Computed values

crystal & symmetry & functional & remark & result & measured \\
\hline
ordered W$_{0.5}$Mo$_{0.5}$Se$_2$ & No. 59 & PBE+D3(BJ) & - & lattice parameter a 3.279 angstrom; b-axis lattice constant 12.76 angstrom; unit cell dimension c 5.680 angstrom; ρ$_{calc}$ 8.326 g/cm3; mean nearest-neighbor separation 2.529 angstrom; shortest bond length from Mo to its first coordination sphere 2.528 angstrom & - \\
zinc blende Si$_{0.5}$Ge$_{0.5}$ & - & DFT (PBEsol) & without LO-TO splitting & highest-frequency Γ mode without LO–TO splitting 406 1/cm & Si0.5Ge0.5 (diamond-type random alloy, Fd-3m): highest zone-centre phonon 490 cm⁻¹ (film, 300 K, Raman scattering) \\
SrCaPb2O6 & P4/mmm & DFT-LDA & doubtful: it includes the strain energy of another functional's geometry & E$_f$ -1.79 eV atom⁻¹ & - \\
ZrHfN2 & P4/mmm & DFT-LDA & - & volume 11.4 Å³ per atom & - \\